PBEsol run on MgAu2Ga (Fm-3m), biaxially strained by +1.6% in the (001) plane finished: mean atomic volume = 16.8 Å^3/atom; vs experiment: unstrained MgAu2Ga (P63/mmc): volume 17.91 Å³/atom (297 K, diffraction)
r2SCAN run on VAu2 (Cmcm) finished: highest spin magnetic moment among all atomic sites = 2.143 μB
PET-OMat-S (machine-learned potential) run on TaNi4 (R-3m) finished: bulk modulus = 180 GPa
mBEEF run on Ca3NbFe2S9 (P-3m1) finished: average DOS within approximately ±0.4 eV of the Fermi level = 0.373 states/eV per atom, spin polarisation near the Fermi level = -33.07 %, highest spin magnetic moment among all atomic sites = 3.260 μB
LDA run on carborundum (P3m1) finished: mean atomic volume = 10.2 Å^3/atom; vs experiment: SiC (24-layer polytype, R3m): volume 10.37 Å³/atom (diffraction)
r2SCAN run on Rb2Ag2HfSe4 (C222) finished: electron effective mass m* = 0.35 m_e
rev-vdW-DF2 run on Zr2NbSn2Se10 (P3m1) finished: mean atomic volume = 24.9 Å^3/atom
PBEsol run on MgGeTe2 (P4/mmm) finished: bulk modulus = 54 GPa
rVV10 run on CoPd4Zn (P4/mmm) finished: formation energy from the elements = -0.18 eV per atom
PET-OMAD-S+D3(BJ) (machine-learned potential) run on In5GaSe6 (Cm), +2% biaxial strain in the (001) plane, other dimensions held finished: E(ε) − E(0) = 6.192 meV atom⁻¹, average in-plane normal stress (+ tensile, − compressive) = 1.794 GPa
r2SCAN run on IrCo6Ni5 (Cmmm), uniaxial [001] strain of +4.5% finished: average DOS within approximately ±0.4 eV of the Fermi level = 0.841 states/eV per atom, spin polarisation near the Fermi level = -60.01 %, highest spin magnetic moment among all atomic sites = 2.047 μB, E(ε) − E(0) = 13.22 meV atom⁻¹, uniaxial stress (tension positive) = 8.564 GPa
r2SCAN run on hcp yttrium finished: mean atomic volume = 33.4 Å^3/atom; vs experiment: volume 33.01 Å³/atom (diffraction)